We ran PET-OMat-S (machine-learned potential) on La2Cu2GeAl [P-6m2] and found that its formation energy from the elements is -0.48 eV atom⁻¹.

When TaMoW$_6$ [P4/mmm, tetragonal] is calculated with WC (remark: doubtful: it includes the strain energy of another functional's geometry), the formation energy from the elements is -0.06 eV atom⁻¹.

We ran rVV10 on SbAs$_5$P$_6$ [P31m, trigonal] and found that its formation energy from the elements is 0.09 eV atom⁻¹.

When RbCsPtC2 [P3m1] is calculated with rSCAN, the formation energy from the elements is -0.17 eV atom⁻¹.

When HfNb$_3$C$_4$ [Pm-3m, cubic] is calculated with PBEsol, the formation energy from the elements is -0.75 eV atom⁻¹.

We ran PET-OMAD-S (machine-learned potential) on HfZr4Au [P4/mmm] and found that its formation energy from the elements is -0.18 eV atom⁻¹.

We ran PET-MAD-S 1.6 (machine-learned potential) on MgScTi$_2$N [P4/mmm, tetragonal] and found that its formation energy from the elements is -0.78 eV atom⁻¹.

We ran SevenNet-l3i5 (machine-learned potential) on K$_2$AuLiS$_2$ [C2/m, monoclinic] and found that its formation energy from the elements is -0.95 eV atom⁻¹.

When WV [Pm-3m, cubic] is calculated with r2SCAN+rVV10, the formation energy from the elements is -0.08 eV atom⁻¹.

We ran PET-OMat-S (machine-learned potential) on Lu$_3$TeS$_2$ [P-3m1, trigonal] and found that its formation energy from the elements is -1.61 eV atom⁻¹.

When AlIn3AsSb3 [Cm] is calculated with HSE06, the formation energy from the elements is -0.27 eV atom⁻¹.

When LaZnGa$_3$ [I-4m2, tetragonal] is calculated with HSE06, the formation energy from the elements is -0.59 eV atom⁻¹.

We ran r²SCAN on KTlSn$_2$Br$_6$ [R3, rhombohedral] (remark: doubtful: it relaxed to a cell whose proportions differ from the given one's by over 8%) and found that its formation energy from the elements is -1.20 eV atom⁻¹.

When Ti$_2$MoTe$_6$ [C2/m, monoclinic] is calculated with HSE06 (remark: doubtful: it includes the strain energy of another functional's geometry), the formation energy from the elements is -0.56 eV atom⁻¹.

We ran PBEsol on MgIr2Sn2 [P-3m1] and found that its formation energy from the elements is -0.31 eV atom⁻¹.

When CaInO$_6$I [P312, trigonal] is calculated with HSE06, the formation energy from the elements is -1.43 eV atom⁻¹.

We ran OFR2 on Ga2Al3PSb4 [R3m] (remark: doubtful: it includes the strain energy of another functional's geometry) and found that its formation energy from the elements is -0.24 eV atom⁻¹.

We ran r2SCAN+SOC on TaNbAl [I4mm] and found that its formation energy from the elements is -0.18 eV atom⁻¹.

We ran r²SCAN on SnGe$_5$ [P6$_3$mc, hexagonal] and found that its formation energy from the elements is 0.06 eV atom⁻¹.

When Ti$_3$Ir [Immm, orthorhombic] is calculated with MACE-MPA-0 (machine-learned potential), the formation energy from the elements is -0.57 eV atom⁻¹.

As measured, Zr2Co (I4/mcm) has a formation enthalpy of -79.3 kJ/mol (by direct synthesis calorimetry). We ran LDA on Zr$_2$Co [I4/mmm, tetragonal] and found that its formation energy from the elements is -0.23 eV atom⁻¹.

When TaW7 [P4/mmm] is calculated with HSE06 (remark: doubtful: it includes the strain energy of another functional's geometry), the formation energy from the elements is -0.06 eV atom⁻¹.

We ran optB86b-vdW on Zn$_2$BC$_2$ [I4/mmm, tetragonal] and found that its formation energy from the elements is 0.67 eV atom⁻¹.

When InGa$_3$Al$_2$N$_6$ [C222, orthorhombic] is calculated with PBEsol, the formation energy from the elements is -0.74 eV atom⁻¹.

We ran PBEsol on HfAgGa [P-6m2, hexagonal] and found that its formation energy from the elements is -0.30 eV atom⁻¹.

We ran SCAN on PbGe$_2$Si$_5$ [P3m1, trigonal] (remark: doubtful: it includes the strain energy of another functional's geometry) and found that its formation energy from the elements is 0.15 eV atom⁻¹.

We ran PET-OMAD-S (machine-learned potential) on ordered W$_{0.5}$Mo$_{0.5}$Si [P-6m2, hexagonal] and found that its formation energy from the elements is -0.25 eV atom⁻¹.

When Hf2Zr2O [P4/mmm] is calculated with LDA (remark: doubtful: it includes the strain energy of another functional's geometry), the formation energy from the elements is -1.24 eV atom⁻¹.

When AlCdPt$_2$In$_2$ [P-4m2, tetragonal] is calculated with PET-OMAD-S (machine-learned potential), the formation energy from the elements is -0.47 eV atom⁻¹.

When SnZnSe$_2$ [P6$_3$mc, hexagonal] is calculated with optB88-vdW (remark: doubtful: it includes the strain energy of another functional's geometry), the formation energy from the elements is -0.44 eV atom⁻¹.

We ran HSE06 on full-Heusler HfPd$_2$In and found that its formation energy from the elements is -0.86 eV atom⁻¹.

When GePb$_5$C$_2$ [P3m1, trigonal] is calculated with LDA, the formation energy from the elements is 0.82 eV atom⁻¹.